Crystal, Space group, System, lab value, Theory, Remark, Highest-frequency Γ mode without LO–TO splitting [cm-1]
RbMg4P2As, P4/mmm, "+3.6% uniaxial strain along [100], other dimensions held", -, PET-OMat-S+D3(BJ) (machine-learned potential), without LO-TO splitting, 358
Pb2SSe, C2/m, "biaxial ε_∥ = -3%, (001) plane", -, r2SCAN, without LO-TO splitting, 220
TeSe3O, P1, "(010) biaxial strain, ε_∥ = +2%, ε_⊥ = 0", -, r2SCAN, without LO-TO splitting, 707
MgHg4Se4Te, I-4m2, -, -, vdW-DF2, without LO-TO splitting, 246
CaSnC4N4S4, C2, -, -, HSE06, without LO-TO splitting, 2201
AgCu2AsS4, I-42m, -, -, r2SCAN, without LO-TO splitting, 345
Ga2O3, R-3, -, "Ga2O3 (monoclinic beta, C2/m): highest zone-centre phonon 766.9 cm⁻¹ (single crystal, 293 K, polarized micro-Raman)", PBEsol, without LO-TO splitting, 662
CuAu-type CuInSe2, -, -, CuInSe2 (I-42d): highest zone-centre phonon 212 cm⁻¹ (unpolarised far-infrared reflectivity), PBEsol, without LO-TO splitting, 207
PbPo, F-43m, -, -, r2SCAN, without LO-TO splitting, 89
Sc3InAl2N6, P3m1, -, -, r2SCAN, without LO-TO splitting, 724
Cs2NaTa3O9, P-3m1, -, -, MACE-MPA-0 (machine-learned potential), without LO-TO splitting, 813
Mg3Ir2RhAl3, P-62m, -, -, PBEsol, without LO-TO splitting, 379
Pt2CoAl3, P4/mmm, -1.5% axial strain in the [110] direction, -, PET-OMAD-S (machine-learned potential), without LO-TO splitting, 346
SrMgSF2, P4mm, -, -, PBEsol, without LO-TO splitting, 398
Hg4Se3S, Amm2, -, -, SG4, without LO-TO splitting, 238
VWP2, P-3m1, -, -, r2SCAN, without LO-TO splitting, 451
LaPt3Al2, P6/mmm, +4.5% [0001]/[11-20] shear strain, -, r2SCAN, without LO-TO splitting, 378
CdCN2, R-3m, +2.4% [11-20]/[1-100] shear strain, -, LDA, without LO-TO splitting, 2057
CuAu-type NbIr, -, "biaxial ε_∥ = +0.8%, (110) plane", -, r2SCAN, without LO-TO splitting, 201
Cs2CaCl2I2, I4/mmm, +1.5% axial strain in the [100] direction, -, r2SCAN, without LO-TO splitting, 245
BaPt2Zn2, I4/mmm, under an applied pressure of 3 GPa, -, CHGNet 0.3.0 (machine-learned potential), without LO-TO splitting, 141
K2SCl6, Fm-3m, -, -, PET-OMAD-S (machine-learned potential), without LO-TO splitting, 362
LiSnAs, R-3m, "biaxial ε_∥ = -1%, (10-10) plane", -, SOGGA, without LO-TO splitting, 347
Na2LiInBr2Cl4, P1, +1.6% axial strain in the [100] direction, -, PBEsol, without LO-TO splitting, 271
NaScSe2, I-42d, -, -, PBEsol, without LO-TO splitting, 289
MgSn2, R-3m, -, -, vdW-DF2, without LO-TO splitting, 190
Cd2Zn, C2/m, same cell size and shape as Au2Zn, -, r2SCAN, without LO-TO splitting, 186
Sc3Zn2Ga, P-3m1, "biaxial ε_∥ = -1.6%, (0001) plane", -, HSE06, without LO-TO splitting, 251
SrCa2NAs, P4/mmm, -, -, PET-MAD-S 1.6+D3(BJ) (machine-learned potential), without LO-TO splitting, 357
Sr2PdCuAs2, P-6m2, -, -, PET-MAD-S 1.6 (machine-learned potential), without LO-TO splitting, 223
NbAlCo4, F-43m, -, -, PBEsol, without LO-TO splitting, 408
Mn2Fe2PdCo, P2/m, -, -, PBEsol, doubtful; without LO-TO splitting, 311